DFT results

With PBEsol, we obtain for a (101̄0) slab of CsY (film thickness ~8 Å) an electronic DOS in a window of about ±0.2 eV centered on the Fermi energy of 1.761 states/eV per atom.
Calculations on the (0001) surface of dhcp Al (space group P63/mmc) (4.6 Å film) with r²SCAN yield a surface energy of 0.86 J m⁻². In the lab, Al (Fm-3m) shows a mean surface energy of 0.98 J/m² (solid-vapor surface).
With PBE, we obtain for a nanosheet of AlGa₅Se₃S₃ (remark: doubtful) an E_vac − E_CBM of 3.61 eV.
Calculations on a substitutional Fe impurity at the Pt site (Fe_Pt) in Pt₃TeSe₅ (space group P31m) (site fraction 1/9) with PET-OMat-S (machine-learned potential) (remark: doubtful: it includes the strain energy of another functional's geometry) yield a substitutional energy of 0.64 eV.
With PBEsol+D3(BJ), we obtain for the (110) surface plane of MgCdSe₂ (space group Pmn2₁) (7.6 Å thick) an ionisation energy of 5.53 eV.
Calculations on a substitutional Sn impurity at the Ge site (Sn_Ge) (site 2 of 3) in W₄Ge₃Si₅ (space group Amm2) (site fraction 1/6) with optB88-vdW (remark: doubtful: it includes the strain energy of another functional's geometry) yield a substitutional energy of 1.34 eV.
Calculations on Nb substituting for W (3-fold site) in W2Ti2C3Si (space group P-3m1) (8.33% Nb) with r²SCAN yield an electronic DOS in a window of about ±0.4 eV centered on the Fermi energy of 0.395 states/eV per atom.
Calculations on a substitutional Te impurity at the S site (Te_S) in a sheet of Hf₃Se₅S (site fraction 1/4) with LDA yield a theoretical widest gap in the density of states around E_F of 0.524 eV and a theoretical E_LUMO − E_HOMO of 0.524 eV.
Calculations on the (001) surface plane of CuTaS₃ (space group Pnma) (17.5 Å thick) with PBEsol yield a theoretical E_gap of 0.32 eV. In the lab, bulk CuTaS3 (Pnma) shows a band gap of 1.24 eV (photoluminescence).
With HSE06, we obtain for a substitutional Bi impurity at the Sn site (Bi_Sn) (site 1 of 2) in HfSn₂GeO₈ (space group Cmm2) (site fraction 1/4) (remark: doubtful) a cell spin magnetic moment of 0.000 μB and a maximum atom-resolved spin moment of 0.000 μB.
Calculations on NiIr₃ (space group Pm3̄m) with PBEsol yield a density of 19.75 g/cm³, a mean distance to the closest neighbouring atom of 2.663 Å, a lattice constant a of 3.766 Å, a mean interatomic distance between iridium and its 12 nearest neighbouring atoms of 2.663 Å and a mean interatomic distance between nickel and its 12 nearest neighbouring atoms of 2.663 Å.
Calculations on the (101̄0) surface plane of TiMoN₂ (space group P3̄m1) (9.8 Å thick) with PBE yield an electronic DOS in a window of about ±0.2 eV centered on the Fermi energy of 0.438 states/eV per atom.
Calculations on WMoS₂Se₂ (space group Pm) with PET-OMAD-S+D3(BJ) (machine-learned potential) (remark: without LO-TO splitting) yield a top zone-centre optical mode of 429 cm⁻¹.
Calculations on the (010) surface plane of molybdenum diphosphide (space group Cmc2₁) (11.2 Å thick) with revPBE yield a work function Φ of 4.70 eV.
With PBE, we obtain for the (110) surface plane of half-Heusler LuPtBi (4.7 Å thick) a surface energy of 0.93 J m⁻².
Calculations on lithium persulfide (space group P6₃/mmc) with PBE yield an average electron effective mass of 0.52 m_e.
With PBE, we obtain for CuAu-type InGaP₂ a volume of 23.7 A^3/atom.
Calculations on ZrSiGeO₆ (space group P2) with PBE (remark: doubtful: it includes the strain energy of another functional's geometry) yield a heat of formation of -2.54 eV/atom.
Calculations on SnGe2Si3N8 (space group Pm) with HSE06@PBE yield a theoretical E_gap of 4.03 eV.
With LDA, we obtain for Pd (space group Fm-3m) a bulk elastic modulus of 234 GPa. Experimentally, it has a bulk modulus of 187 GPa (fcc).
With optB88-vdW, we obtain for Cs₂Mn₃S₄ (space group Ibam) (remark: not the ground state) a maximum atom-resolved spin moment of 4.573 μB.
Calculations on wurtzite boron nitride with HSE06 yield a theoretical widest gap in the density of states around E_F of 6.556 eV and a theoretical E_LUMO − E_HOMO of 6.556 eV. As measured, BN (phase not stated) has a band gap of 6.4 eV (300 K, indirect).
Calculations on the (100) surface of FeCl2 (space group P42/mnm) (8.9 Å film) with PBE (remark: not the ground state) yield a work function Φ of 5.74 eV.
With PBE, we obtain for hafnium germanate (space group Cmmm) a lattice constant a of 6.564 Å, a unit cell dimension b of 6.700 Å, a unit-cell edge length c of 3.073 Å, a density of 7.743 g/cm³, a mean distance to the closest neighbouring atom of 1.959 Å and a mean interatomic distance between germanium and its 6 nearest neighbouring atoms of 1.955 Å.
With PBEsol, we obtain for the (11-20) surface of InGaSbAs (space group R3m) (6.5 Å film) an ionisation energy of 4.77 eV.
Calculations on Hf₂ZrS₃Se₃ (space group Cm) with LDA (remark: doubtful: it includes the strain energy of another functional's geometry) yield a heat of formation of -1.51 eV/atom.
Calculations on a sheet of Ge2SSe (space group Pmc21) (3 layers) with HSE06@PBE yield a theoretical minimum direct energy gap of 1.710 eV. When bulk Ge2SSe (alloy, Pnma) is measured, the smallest direct gap is 1.38 eV (polarised absorption and photoreflectance).
With PBE, we obtain for the (100) surface plane of CaFe₂PAs (space group I4mm) (7.8 Å thick) (remark: doubtful) a mean distance to the closest neighbouring atom of 2.334 Å, a slab thickness d between the centres of the outermost atoms of 6.343 Å and a shortest nearest-neighbor distance of 2.095 Å.
Calculations on In₂GaAl₃P₆ (space group Cm) with HSE06@PBE yield a theoretical E_gap of 2.15 eV.
With rVV10, we obtain for a neutral Se-site vacancy (V_Se) (site 4 of 7) in GeIn₃SbSe₇ (space group P3m1) (36-atom supercell) a theoretical E_LUMO − E_HOMO of 0.000 eV.
With r²SCAN, we obtain for the (100) surface plane of W₂MoSi₆ (space group Fmmm) (6.8 Å thick) a work function Φ of 4.29 eV.
With r²SCAN, we obtain for a nanosheet of germanium arsenide an E_vac − E_CBM of 3.74 eV.